{"formula": "tungsten oxytribromide", "sg": "P-1, No. 2", "case": "start: r²SCAN", "xc": "G0W0@r2SCAN", "lowest direct r2SCAN+G0W0 bandgap [eV]": 1.39, "direct QP gap minus fundamental QP gap (G_0W_0 from r2SCAN) [eV]": 0.12}
{"formula": "beta-antimony(III) oxide", "case": "start: r²SCAN", "experimental value": "optical gap 3.32 eV (taking the transition as direct, at an unstated temperature, by diffuse reflectance, on a powder)", "xc": "G0W0@r2SCAN", "lowest direct r2SCAN+G0W0 bandgap [eV]": 3.50, "direct QP gap minus fundamental QP gap (G_0W_0 from r2SCAN) [eV]": 0.00}
{"formula": "Sr4Bi2O", "sg": "I4mm", "case": "start: r²SCAN", "xc": "G0W0@r2SCAN", "lowest direct r2SCAN+G0W0 bandgap [eV]": 2.04, "direct QP gap minus fundamental QP gap (G_0W_0 from r2SCAN) [eV]": 0.12}
{"formula": "Hg3Ta2O2F8", "sg": "P1", "case": "start: r²SCAN", "xc": "G0W0@r2SCAN", "lowest direct r2SCAN+G0W0 bandgap [eV]": 3.11, "direct QP gap minus fundamental QP gap (G_0W_0 from r2SCAN) [eV]": 0.04}
{"formula": "LiGe2BrCl2", "sg": "P-3m1, No. 164", "case": "start: r²SCAN", "xc": "G0W0@r2SCAN", "lowest direct r2SCAN+G0W0 bandgap [eV]": 1.42, "direct QP gap minus fundamental QP gap (G_0W_0 from r2SCAN) [eV]": 0.00}
{"formula": "GaGeSe", "sg": "R-3m, No. 166", "case": "start: r²SCAN", "xc": "G0W0@r2SCAN", "lowest direct r2SCAN+G0W0 bandgap [eV]": 1.32, "direct QP gap minus fundamental QP gap (G_0W_0 from r2SCAN) [eV]": 0.00}
{"formula": "CdZnSe2", "sg": "P3m1, No. 156", "case": "start: r²SCAN", "experimental value": "CdZnSe2 (alloy, F-43m): band gap 2.1 eV (experimental value quoted from Adachi's 2009 compilation)", "xc": "G0W0@r2SCAN", "lowest direct r2SCAN+G0W0 bandgap [eV]": 1.89, "direct QP gap minus fundamental QP gap (G_0W_0 from r2SCAN) [eV]": 0.00}
{"formula": "SrMg2As2", "sg": "P-3m1, No. 164", "case": "start: r²SCAN", "xc": "G0W0@r2SCAN", "lowest direct r2SCAN+G0W0 bandgap [eV]": 2.75, "direct QP gap minus fundamental QP gap (G_0W_0 from r2SCAN) [eV]": 0.34}
{"formula": "Bi2GeTe4", "sg": "R-3m, No. 166", "case": "start: r²SCAN", "experimental value": "band gap 0.18 eV", "xc": "G0W0@r2SCAN", "lowest direct r2SCAN+G0W0 bandgap [eV]": 1.03, "direct QP gap minus fundamental QP gap (G_0W_0 from r2SCAN) [eV]": 0.07}
{"formula": "cubic perovskite cesium tin tribromide", "case": "start: r²SCAN", "xc": "G0W0@r2SCAN", "lowest direct r2SCAN+G0W0 bandgap [eV]": 1.16, "direct QP gap minus fundamental QP gap (G_0W_0 from r2SCAN) [eV]": 0.00}
{"formula": "Sr2HfZrO6", "sg": "P21/m", "xc": "G0W0@r2SCAN", "lowest direct r2SCAN+G0W0 bandgap [eV]": 6.22, "direct QP gap minus fundamental QP gap (G_0W_0 from r2SCAN) [eV]": 0.05}
{"formula": "Na2Nb4O11", "sg": "P1", "case": "start: r²SCAN", "experimental value": "Na2Nb4O11 (C2/c): band gap 3.6 eV (powder)", "xc": "G0W0@r2SCAN", "lowest direct r2SCAN+G0W0 bandgap [eV]": 3.78, "direct QP gap minus fundamental QP gap (G_0W_0 from r2SCAN) [eV]": 0.00}
{"formula": "K2SbAsSe4", "sg": "C2", "case": "start: r²SCAN", "xc": "G0W0@r2SCAN", "lowest direct r2SCAN+G0W0 bandgap [eV]": 2.42, "direct QP gap minus fundamental QP gap (G_0W_0 from r2SCAN) [eV]": 0.13}
{"formula": "CdInCl3", "sg": "R3m, No. 160", "xc": "G0W0@r2SCAN", "lowest direct r2SCAN+G0W0 bandgap [eV]": 4.73, "direct QP gap minus fundamental QP gap (G_0W_0 from r2SCAN) [eV]": 0.98}
{"formula": "TaO(PO4)", "sg": "Pna21", "case": "start: r²SCAN", "xc": "G0W0@r2SCAN", "lowest direct r2SCAN+G0W0 bandgap [eV]": 5.50, "direct QP gap minus fundamental QP gap (G_0W_0 from r2SCAN) [eV]": 0.02}
{"formula": "rubidium iodate", "sg": "Cc, No. 9", "case": "start: r²SCAN", "experimental value": "RbIO3 (R3m): optical gap 4.0 eV (at an unstated temperature)", "xc": "G0W0@r2SCAN", "lowest direct r2SCAN+G0W0 bandgap [eV]": 6.40, "direct QP gap minus fundamental QP gap (G_0W_0 from r2SCAN) [eV]": 0.52}
{"formula": "TaNbO4Cl2", "sg": "P21/m, No. 11", "case": "start: r²SCAN", "xc": "G0W0@r2SCAN", "lowest direct r2SCAN+G0W0 bandgap [eV]": 3.86, "direct QP gap minus fundamental QP gap (G_0W_0 from r2SCAN) [eV]": 0.00}
{"formula": "SrCaZr2O6", "sg": "P21/m, No. 11", "xc": "G0W0@r2SCAN", "lowest direct r2SCAN+G0W0 bandgap [eV]": 6.06, "direct QP gap minus fundamental QP gap (G_0W_0 from r2SCAN) [eV]": 0.03}
{"formula": "NaAsTe2", "sg": "P21", "xc": "G0W0@r2SCAN", "lowest direct r2SCAN+G0W0 bandgap [eV]": 1.73, "direct QP gap minus fundamental QP gap (G_0W_0 from r2SCAN) [eV]": 0.21}
{"formula": "KMgHF2", "sg": "P4/mmm", "case": "start: r²SCAN", "xc": "G0W0@r2SCAN", "lowest direct r2SCAN+G0W0 bandgap [eV]": 9.93, "direct QP gap minus fundamental QP gap (G_0W_0 from r2SCAN) [eV]": 0.25}
{"formula": "Li3Sc(BO3)2", "sg": "P21/c, No. 14", "xc": "G0W0@r2SCAN", "lowest direct r2SCAN+G0W0 bandgap [eV]": 8.46, "direct QP gap minus fundamental QP gap (G_0W_0 from r2SCAN) [eV]": 0.05}
{"formula": "CsBa(CO3)F", "sg": "P-6m2, No. 187", "xc": "G0W0@r2SCAN", "lowest direct r2SCAN+G0W0 bandgap [eV]": 7.29, "direct QP gap minus fundamental QP gap (G_0W_0 from r2SCAN) [eV]": 0.00}
{"formula": "InGaSe2S", "sg": "Cc", "xc": "G0W0@r2SCAN", "lowest direct r2SCAN+G0W0 bandgap [eV]": 2.17, "direct QP gap minus fundamental QP gap (G_0W_0 from r2SCAN) [eV]": 0.02}
{"formula": "zinc telluride", "experimental value": "band gap 2.39 eV (2 K)", "xc": "G0W0@r2SCAN", "lowest direct r2SCAN+G0W0 bandgap [eV]": 2.55, "direct QP gap minus fundamental QP gap (G_0W_0 from r2SCAN) [eV]": 0.00}
{"formula": "CdSiP2", "sg": "Pna21", "case": "start: r²SCAN", "experimental value": "CdSiP2 (I-42d): smallest direct gap 2.65 eV (298 K)", "xc": "G0W0@r2SCAN", "lowest direct r2SCAN+G0W0 bandgap [eV]": 2.56, "direct QP gap minus fundamental QP gap (G_0W_0 from r2SCAN) [eV]": 0.09}
{"formula": "double perovskite Cs2NaScCl6", "sg": "Fm-3m", "case": "start: r²SCAN", "xc": "G0W0@r2SCAN", "lowest direct r2SCAN+G0W0 bandgap [eV]": 7.42, "direct QP gap minus fundamental QP gap (G_0W_0 from r2SCAN) [eV]": 0.00}
{"formula": "TeSe5", "sg": "P2, No. 3", "case": "start: r²SCAN", "xc": "G0W0@r2SCAN", "lowest direct r2SCAN+G0W0 bandgap [eV]": 0.84, "direct QP gap minus fundamental QP gap (G_0W_0 from r2SCAN) [eV]": 0.03}
{"formula": "silver aluminium sulfide", "sg": "P3m1, No. 156", "case": "start: r²SCAN", "experimental value": "AgAlS2 (chalcopyrite, I-42d): band gap 3.13 eV", "xc": "G0W0@r2SCAN", "lowest direct r2SCAN+G0W0 bandgap [eV]": 3.19, "direct QP gap minus fundamental QP gap (G_0W_0 from r2SCAN) [eV]": 0.11}
{"formula": "NaLiTe", "sg": "P4/nmm, No. 129", "case": "start: r²SCAN", "xc": "G0W0@r2SCAN", "lowest direct r2SCAN+G0W0 bandgap [eV]": 4.18, "direct QP gap minus fundamental QP gap (G_0W_0 from r2SCAN) [eV]": 0.02}
{"formula": "BaNbO3F", "sg": "Cmc21, No. 36", "case": "start: r²SCAN", "xc": "G0W0@r2SCAN", "lowest direct r2SCAN+G0W0 bandgap [eV]": 5.95, "direct QP gap minus fundamental QP gap (G_0W_0 from r2SCAN) [eV]": 0.62}
{"formula": "CdInGaSe4", "sg": "I-4, No. 82", "xc": "G0W0@r2SCAN", "lowest direct r2SCAN+G0W0 bandgap [eV]": 2.10, "direct QP gap minus fundamental QP gap (G_0W_0 from r2SCAN) [eV]": 0.00}
{"formula": "cesium cadmium nitrite", "sg": "R3, No. 146", "xc": "G0W0@r2SCAN", "lowest direct r2SCAN+G0W0 bandgap [eV]": 5.69, "direct QP gap minus fundamental QP gap (G_0W_0 from r2SCAN) [eV]": 0.03}